DFT results

Formula & Space group & System & Method & Remark & Electronic dielectric constant & observed \\
\hline
Ca3ZrSi2O9 & P21/c & - & r2SCAN+D3 & - & 3.13 & - \\
Br$_{2}$CuO$_{2}$Sr$_{2}$ & I4/mmm, tetragonal & using the r²SCAN-relaxed structure & HSE06 & on the structure from r²SCAN & 3.81 & - \\
rock-salt BrRb & Fm-3m, cubic & based on the r²SCAN-rVV10 crystal structure & r2SCAN+rVV10 with independent particles and G0W0's gap & - & 2.33 & electronic permittivity = 2.34 (NaCl type) \\
BN & F-43m, cubic & - & HSEsol & - & 4.40 & electronic permittivity = 4.5 (cubic, 300 K) \\
rock-salt BaS & Fm-3m & on the r2SCAN+rVV10 structure & r2SCAN+rVV10 with independent particles and HSE06's gap & - & 4.40 & electronic permittivity = 4.5 (rock-salt) \\
kotoite-type B$_{2}$Ni$_{3}$O$_{6}$ & - & - & HSE06 & - & 3.61 & - \\
cubic GaP & - & - & HSEsol & - & 8.99 & electronic permittivity = 9.1 (300 K) \\
K$_{2}$Mo$_{3}$O$_{10}$ & C2/c, monoclinic & based on the r²SCAN-rVV10 crystal structure & r2SCAN & - & 3.26 & - \\
diamond-cubic Ge & - & based on the r²SCAN-rVV10 crystal structure & r2SCAN & - & 17.0 & electronic permittivity = 15.8 \\
aragonite CCaO$_{3}$ & Pnma, orthorhombic & - & HSEsol & - & 2.71 & CCaO3 (calcite, R-3c): electronic permittivity = 2.683 (in the basal plane, extrapolated from visible refractive index, refractive index dispersion) \\
IKO$_{4}$ & I4$_{1}$/a, tetragonal & - & RPBE & - & 2.38 & - \\
zinc-blende BeTe & - & - & HSE06+D3 & - & 6.91 & electronic permittivity = 7 (zinc blende, 298 K, infrared reflection) \\
CaCuO$_{7}$P$_{2}$ & P2$_{1}$/c, monoclinic & structure relaxed with r2SCAN+D3 & HSE06 & on the structure from r²SCAN+D3 & 2.85 & - \\
orthorhombic Br$_{3}$CsPb & Pnma, orthorhombic & - & revPBE & - & 4.00 & - \\
spinel CoCr$_{2}$O$_{4}$ & - & - & PBE+D3 & D3 may have made this false & 11.3 & - \\
antifluorite Mg2Sn & Fm-3m & - & r2SCAN & - & 15.2 & electronic permittivity = 15.5 \\
Ca2MgSi2O7 & P-421m & - & PBE & - & 2.89 & - \\
rock-salt SrO & Fm-3m & - & LDA & - & 3.88 & electronic permittivity = 3.2 (rock-salt) \\
chalcopyrite ZnSiAs2 & I-42d & on the r2SCAN structure & PBEsol & on the structure from r²SCAN & 13.1 & electronic permittivity = 10.308 (in the basal plane) \\
Na$_{2}$O$_{7}$W$_{2}$ & Cmce, orthorhombic & - & r2SCANh & - & 3.00 & - \\
Ba$_{9}$O$_{30}$SrTi$_{10}$ & P4, tetragonal & - & revPBE & - & 5.53 & - \\
perovskite KCoF3 & Pm-3m & on the r2SCAN+U structure & PBEsol & on the structure from r²SCAN+U & 3.30 & electronic permittivity = 2.18 (infrared reflectivity fit) \\
rock-salt AgBr & Fm-3m & - & PBE0 & - & 4.74 & electronic permittivity = 4.6 \\
K$_{2}$Mo$_{2}$O$_{7}$ & P-1, triclinic & - & B3LYP & - & 2.89 & - \\
BiSbSe$_{2}$Te & R3m, rhombohedral & - & PBE+D3 & - & 31.3 & BiSbSe2Te (alloy, R-3m): electronic permittivity = 35 (in the basal plane, infrared reflectance and interference fringes) \\
KI & Fm-3m & on the r2SCAN+rVV10 structure & r2SCAN+rVV10 with independent particles and G0W0's gap & - & 2.68 & electronic permittivity = 2.69 (NaCl type) \\
gamma-BrCu & - & based on the r²SCAN-rVV10 crystal structure & r2SCAN & - & 5.12 & electronic permittivity = 4.4 \\
1:2 ordered perovskite Ba$_{3}$MgO$_{9}$Ta$_{2}$ & - & - & HSE06+D3 & - & 4.10 & - \\
ilmenite-type CoO$_{3}$Ti & - & - & HSE06 & - & 5.12 & electronic permittivity = 4.08 (ilmenite, single crystal, along c, 300 K, far-infrared reflectivity fit) \\
AlO$_{3}$Pr & R-3c, rhombohedral & - & r2SCAN & - & 4.27 & - \\
Ba$_{5}$Nb$_{4}$O$_{15}$ & P-3m1, trigonal & - & PBE+D3 & - & 5.04 & - \\
danburite (B$_{2}$CaO$_{8}$Si$_{2}$) & - & - & revPBE+D3 & - & 2.83 & - \\